compound, symmetry, case, observed, theory, remark, result
MoCr4Al, F-43m, +1.5% uniaxial strain along [110], -, LDA, -, N(E) within ~0.2 eV of EF 0.658 states/eV per atom
In2Ga4AlP7, R3m, at 1.5 GPa, -, PET-OMAD-S (machine-learned potential), -, cell volume per atom 21.2 Å³/atom
In5AlP5Sb, "Pmm2, orthorhombic", +1% strain applied along the [100] axis, -, PBEsol, -, cell volume per atom 25.9 Å³/atom
zinc-blende MgSe, "F-43m, cubic", -, -, r2SCAN, -, ν_VRH 0.335; vL (polycrystal) 4.690 km/s; polycrystalline transverse sound velocity 2.338 km/s; Debye characteristic temperature from elastic data 263.1 K
Sn3Ni2, "P-3m1, trigonal", -, -, optB88-vdW+SOC, -, N(E) within ~0.2 eV of EF 0.533 states/eV per atom
Ag9Zn, Pmmm, -, -, PBEsol, "doubtful: the k-mesh, or the interpolation on it, may be too coarse", N(E) within ~0.2 eV of EF 0.279 states/eV per atom
GaAlSe2, "P-6m2, hexagonal", under biaxial strain of -3% in the (0001) plane, -, r2SCAN+D3(BJ), -, mh* (harmonic average over directions) 0.441 m_0; median photon energy of the optical transitions 5.547 eV; energy relative to the unstrained structure 18.96 meV/atom; average in-plane stress (tensile positive) -4.228 GPa
C12H8N2Te4, P-1, -1% biaxial strain in the (001) plane, -, r2SCAN+D3(BJ), -, N(E) within ~0.4 eV of EF 0.085 states/eV per atom; energy relative to the unstrained structure 0.177 meV/atom; average in-plane stress (tensile positive) -0.260 GPa
Ba4SrTe5, R-3m, -, -, PET-MAD-S 1.6 (machine-learned potential), -, C44 25.57 GPa; ν_VRH 0.250; vL (polycrystal) 3.352 km/s; polycrystalline transverse sound velocity 1.935 km/s; Debye characteristic temperature from elastic data 183.5 K
TiNiCo6, "P4/mmm, tetragonal", "P4/mmm ordered phase, 67% dissimilar pairs", -, N12, -, N(E) within ~0.4 eV of EF 1.289 states/eV per atom; spin polarisation in the vicinity of the Fermi level -54.01 %; largest atomic spin magnetic moment 1.291 μ_B
delafossite AgScO2, "R-3m, rhombohedral", -, -, G0W0+BSE, -, lowest direct exciton binding energy 0.355 eV; photon energy of the first optically allowed exciton resonance 3.809 eV; BSE refractive index at 589 nm 2.481
Sr2RuCuZn6, "C2/m, monoclinic", under biaxial strain of +1% in the (001) plane, -, WC, -, N(E) within ~0.2 eV of EF 0.457 states/eV per atom
full-Heusler MnCo2Si, -, under biaxial strain of -0.8% in the (001) plane, "unstrained MnCo2Si (full-Heusler, Fm-3m): saturation moment per atom 1.27 μB (bulk)", WC, -, net spin moment 1.25 μB per atom
TaW4Mo5, "P4/mmm, tetragonal", -, -, EAM (force field), -, cell volume per atom 16.0 Å³/atom
SrSnHf2O6, "R3, rhombohedral", -, -, evGW0@r2SCAN, -, calculated minimum direct energy gap 4.676 eV
MgSnF6, "Fm-3m, cubic", cell parameters taken from MgTiF6, -, TASK, -, calculated minimum direct energy gap 8.412 eV
Mn3Rh, "P-4m2, tetragonal", +3.6% shear deformation between [001] and [110], -, r2SCAN, -, net spin moment 0.00 μB per atom
C7H5NTe5, P-1, -, -, HSE06+D3(BJ), "doubtful: the cells may differ in a second way, such as a distortion that only some of them made, so their differences needn't come from the stated change", calculated minimum direct energy gap 0.692 eV; mh* (harmonic average over directions) 0.778 m_0
PbCdSe2, "P3m1, trigonal", at p = 8 GPa, -, LDA, -, calculated minimum direct energy gap 0.960 eV
Ca2In, "Cmcm, orthorhombic", -, Ca2In (Pnma): volume 32.53 Å³/atom (diffraction), r2SCAN+D3(BJ), doubtful: the cell's symmetry or starting geometry may have kept it from a lower structure, cell volume per atom 32.2 Å³/atom
D03 Mn3Si, -, under biaxial strain of +1% in the (001) plane, "unstrained Mn3Si (Fm-3m): ordered moment 1.72 μB (single crystal, for Mn, single-crystal neutron diffraction)", r2SCAN+SOC, -, N(E) within ~0.2 eV of EF 0.462 states/eV per atom; largest atomic spin magnetic moment 1.695 μ_B; max. abs. orbital moment on a single atom 0.017 μ_B
AgTlSiSe4, I-4, -, -, PBEsol, -, Debye characteristic temperature from elastic data 190.2 K
CdMgZn3O5, "P1, triclinic", "+2.4% [010] uniaxial strain, lateral dimensions fixed", -, PBEsol, -, calculated minimum direct energy gap 0.707 eV
MgZnIn4Se8, R3m, -, -, PET-OMat-S (machine-learned potential), -, lowest optical phonon frequency at Γ (imaginary shown as negative) 24.61 cm-1
ZrRuFePb, F-43m, -, -, SevenNet-0 (machine-learned potential), -, lowest optical phonon frequency at Γ (imaginary shown as negative) 72.73 cm-1
SnGe2C, "P3m1, trigonal", -, -, rev-vdW-DF2, -, N(E) within ~0.2 eV of EF 0.339 states/eV per atom
K4Li2AlGaP4, "I222, orthorhombic", under biaxial strain of -0.75% in the (001) plane, -, HSE06, -, a 6.081 Å; lattice parameter b 6.083 Å; cell length c 14.87 Å; ρ_calc 2.360 g/cm3; mean NN distance 2.731 Å; shortest center-to-vertex distance in the Ga coordination polyhedron 2.435 Å
As2S2Se, "R3m, rhombohedral", cell parameters taken from Sb2S2Se, "unstrained As2S2Se (amorphous): optical gap 1.79 eV (298 K, glass; edge at 15% transmission, 0.178 cm thick (absorption about 8 cm-1), optical transmission)", GW (G0W0@r2SCAN), -, calculated band gap 0.64 eV
Ca2ScO3F, "P4/nmm, tetragonal", -, -, WC, -, CBM effective mass 0.51 m_0
K2MgZrSe3S, "C2/m, monoclinic", "C2/m ordered phase, 44% dissimilar pairs", -, PET-OMat-S (machine-learned potential), -, energy relative to the Pm ordering 7.501 meV/atom
SrPd2Pb2, "P4/nmm, tetragonal", cell parameters taken from SrPd2Sn2, -, r2SCAN, -, mean NN distance 2.826 Å; first-shell ⟨d⟩ at the Pb site 2.694 Å
LiZn2ScO4, "Ama2, orthorhombic", -, -, MACE-MPA-0 (machine-learned potential), -, E_form -2.26 eV/atom